PbO [Fm-3m, #225] was studied in PBEsol, where its G_Hill equals 38.71 GPa, its VRH-averaged elastic modulus E equals 102.4 GPa, its elastic modulus C11 equals 175.9 GPa, its elastic modulus C12 equals 56.26 GPa, its elastic modulus C44 equals 28.71 GPa and its VRH Poisson's ratio equals 0.323.
Within LAK, monoclinic Ag2CO3 (uniaxially strained by +1.5% along [100], zero transverse strain) is found to have a me* of 0.66 m_e.
Within r2SCAN+D3(BJ), ScSeCl [Pmmn, #59] is found to have a B0 of 33 GPa.
Within r2SCAN, Y3TaCo8 [R3m, #160] is found to have a DOS within ~0.4 eV of EF of 0.840 states/eV per atom, a spin polarization ratio near the Fermi energy of -34.66 % and a largest on-site spin moment of 1.355 Bohr magnetons.
C2H2N2O [Pnma] (at 3 GPa) was studied in B1WC, where its calculated minimum direct energy gap equals 5.167 eV.
Within PET-OMat-S (machine-learned potential), MoTiCSi [R3m, #160] (at a pressure of 1.5 GPa) is found to have a cell volume per atom of 12.9 Å^3/atom.
ordered Zn0.5Cd0.5S0.5Se0.25Te0.25 [Aem2, #39] was studied in PBEsol, where its cell volume per atom equals 24.7 Å^3/atom.
Ti2Mo5Co [Pmmm, #47] (+1% [100] uniaxial strain) was studied in EAM (force field), where its cell volume per atom equals 15.7 Å^3/atom.
Ni4BSi [P4/mmm] was studied in optB88-vdW, where its DOS within ~0.2 eV of EF equals 0.351 states/eV per atom.
Within PET-OMat-S (machine-learned potential), InN (+1.5% (0001) biaxial strain) is found to have a strain energy per atom of 4.942 meV atom⁻¹ and an average in-plane stress (σxx + σyy)/2 (tensile > 0) of 3.306 GPa.
ordered Zr0.75Ti0.25O2 [P-43m, #215] (at a pressure of 2.5 GPa) was studied in r2SCAN, where its calculated band-gap energy equals 3.91 eV.
TiVSi [P4/nmm, #129] was studied in HISS (remark: without LO-TO splitting), where its maximum zone-center phonon frequency (no LO-TO splitting) equals 426 cm^-1.
Within HSE12s, 413 MAX phase Ti4AlN3 is found to have a cell volume per atom of 11.0 Å^3/atom. Measurements on it find a volume of 11.33 Å³/atom (diffraction).
InGaO3 [Cmc21] (-1% biaxial strain in the (010) plane) was studied in HSE06+D3, where its distance from indium to the furthest atom in its first coordination sphere equals 2.266 Å and its out-of-plane strain normal to (010) equals 1.052 %.
Within PBEsol, 3R-ScCuO2 (remark: doubtful) is found to have a directional harmonic mean hole mass ⟨1/mh*⟩⁻¹ of 0.900 m_e.
Zr3CrSe6 [R-3, #148] was studied in LDA, where its net magnetization equals 0.38 Bohr magnetons per atom.